DFT results

We ran r²SCAN+rVV10 on the (010) face of ferroelectric perovskite cadmium titanate [Pna2$_1$] and found that its surface energy σ is 1.23 J m⁻².
We ran r²SCAN+rVV10 on the (001) surface of Cd2Si2SbP3 [C2] (remark: may be polar) and found that its surface energy σ is 0.93 J m⁻².
When Ga4AsP3 [P-43m] is calculated with r2SCAN, the lowest energy change on exchanging the positions of two dissimilar atoms is 3.06 eV.
We ran r2SCAN on orthorhombic Y$_4$Te$_3$ [Cmmm] and found that its E$_{form}$ is -1.23 eV per atom.
When cubic Ce$_3$GaN [Pm$\bar{3}$m] is calculated with r2SCAN (remark: the magnetic order is undecided), the maximum atomic magnetic moment μ$_{max}$ is 0.76 μB, the μ_0M_s is 0.27 T, the abs(P(E$_F$)) is 59 % and the energy by which FM order is favored over the best competing order is 3 meV per magnetic atom.
We ran the study of doping limits (r²SCAN, against HSE06's band edges) on tetragonal MnGaSi [I4mm] and found that its n-type doping limit below the conduction band minimum is 0.42 eV, its E$_{pin}$(p-type) − E$_{VBM}$ is 1.40 eV and its larger of the n-type and p-type doping limits is 1.40 eV.
When the (111) surface of Ti2Si3 [Fmmm] is calculated with r2SCAN, the surface energy σ is 1.47 J m⁻².
We ran r2SCAN on the F interstitial in L13 Pt$_3$Cu and found that its binding energy for single-F insertion is -0.30 eV, its volume change on inserting one F atom is 10.2 Å3 and its total magnetic moment of the cell with one extra F atom relative to the pristine cell is 0.00 μB.
When orthorhombic Y$_4$PbS$_2$ [Cmcm] is calculated with r²SCAN+rVV10, the bulk modulus K is 79 GPa.
We ran r2SCAN on orthorhombic Ba$_4$CoNbO$_8$ [Cmmm] and found that its equilibrium morphology flatness is 1.42, its percentage area of the main crystallographic form in the equilibrium habit is 37 %, its surface energy weighted by Wulff facet area fractions is 0.68 J m⁻², its nanoparticle formation energy (size 5 nm) is -2.684 eV per atom and its ECS sphericity is 0.88.
When monoclinic Cu$_2$CdSnTe$_3$S [Cm] is calculated with HSE06 with spin-orbit coupling where it matters, at 300 K, the density of states effective mass of holes calculated with the HSE06 hybrid functional is 0.46 mₑ.
We ran r2SCAN on ilmenite-type MgGeO3 [R-3] and found that its average electron effective mass is 0.36 mₑ.
We ran r2SCAN on the neutral Cu vacancy in chalcopyrite CuBS$_2$ and found that its ΔM$_{tot}$ per vacancy is 0.00 μB.
When the (10$\bar{1}$1) face of hexagonal U$_2$Al [P6/mmm] is calculated with r2SCAN, the WF is 3.43 eV.
We ran r2SCAN on the (101) surface of YPd2Ga [Pnma] (remark: on (101), with the saddle 0.86 eV below the gas) and found that its r2SCAN E$_{act}$ for surface dissociation of H$_2$S (gas-phase initial state) is 0.00 eV.
We ran r²SCAN+U on the (101) surface of Sr2NiMoO6 [I4/m] and found that its E$_{ads}$(CO) on a metal or metalloid ion is -0.65 eV.
When monoclinic PdAl$_3$ [P2$_1$/m] is calculated with r2SCAN, the elongation of the equilibrium morphology is 1.04, the equilibrium morphology flatness is 1.192, the percentage area of the main crystallographic form in the equilibrium habit is 16 %, the surface energy weighted by Wulff facet area fractions is 1.08 J m⁻², the nanoparticle formation energy (size 5 nm) is -0.326 eV per atom and the ECS sphericity is 0.95.
We ran band alignment in G0W0 (on r²SCAN's bands) on the (100) face of orthorhombic MgB$_{12}$C$_2$ and found that its G0W0 ionization potential is 6.02 eV and its G0W0 electron affinity is 2.85 eV.
When the (20$\bar{1}$) face of monoclinic BiTeSe$_4$ [P2/m] is calculated with r²SCAN+rVV10, the surface energy σ is 0.24 J m⁻².
When the (1$\bar{1}$1) face of triclinic ordered NiGe$_{0.125}$Si$_{0.875}$ [P$\bar{1}$] is calculated with r2SCAN (remark: on (1−11), S next to Ni and Si, H to Ni), the H$_2$S dissociated-state energy with the fragments next to each other (r2SCAN meta-GGA) is -1.46 eV.
We ran r²SCAN+rVV10 on the (10-14) surface of NaInSe2 [R-3m] and found that its surface energy σ is 0.39 J m⁻².
We ran r2SCAN on the (110) face of zinc blende gallium bismuthide [F$\bar{4}$3m] (remark: on (110), next to Bi and Ga) and found that its r2SCAN E$_{act}$ for surface dissociation of H$_2$ (gas-phase initial state) is 1.132 eV, its H$_2$ dissociated-state energy with the fragments next to each other (r2SCAN meta-GGA) is 0.44 eV and its transition-state energy E$_{TS}$ for dissociative adsorption of H$_2$ (r²SCAN) is 1.13 eV.
We ran r²SCAN+rVV10 on triclinic LiSiF$_5$ [P$\bar{1}$] and found that its calculated energy gap is 8.70 eV.
We ran rev-vdW-DF2 on the (0001) face of hexagonal NbMoS$_4$ [P$\bar{6}$m2] and found that its surface energy σ is 0.20 J m⁻².
When Cu2GaAlTe4 [C2] is calculated with an optimally tuned hybrid with spin-orbit coupling, the calculated energy gap is 1.81 eV. Experimentally, Cu2GaAlTe4 (alloy, I-42d) has a band gap of 1.65 eV (film, optical absorption).
When the (01$\bar{1}$5) face of rhombohedral Sc$_4$N$_3$ [R$\bar{3}$m] is calculated with r2SCAN, the surface energy σ is 1.58 J m⁻².
We ran r²SCAN+rVV10 on tetragonal ordered Mg$_{0.5}$Hg$_{0.5}$S [P$\bar{4}$m2] and found that its density is 5.01 g/cm³, its ΔE vs. competing phases is 57 meV/atom and its cohesive energy is 3.09 eV per atom.
When SrCu2Ga3 [P6/mmm] is calculated with r2SCAN, the shear modulus is 50 GPa and the modulus of elasticity is 124 GPa.
We ran r²SCAN+rVV10 on orthorhombic BaCuScS$_3$ [Cmcm] and found that its bulk modulus K is 68 GPa.
We ran r2SCAN on tetragonal LaPdGa$_6$ [P4/mmm] and found that its net magnetization is 0.00 Bohr magnetons per atom.
We ran r2SCAN on the (100) face of alpha-magnesium silver antimonide (remark: may be polar) and found that its surface energy σ is 0.63 J m⁻².
We ran r2SCAN on the (010) face of orthorhombic Cu$_2$SiTeSe$_2$ [Imm2] and found that its non-dissociative CO$_2$ adsorption energy with the r2SCAN functional is -0.14 eV.